First-principles data

According to PBE+D3, the MgGeN$_2$(11$\bar{2}$0) surface (space group P3m1) (6.5 Å slab) has a calculated band gap of 0.99 eV. In the lab, MgGeN2 (Pna21) shows a band gap of 4.28 eV (film, optical transmittance).
According to PBE, GeSiN$_2$O (space group Cm) has a lattice constant a of 5.687 Å, a lattice constant b of 9.199 Å, a lattice constant c of 5.047 Å, a density of 3.640 g/cm³, a mean distance to the nearest neighbour of 1.730 Å and a β of the conventional cell of 90.52 °.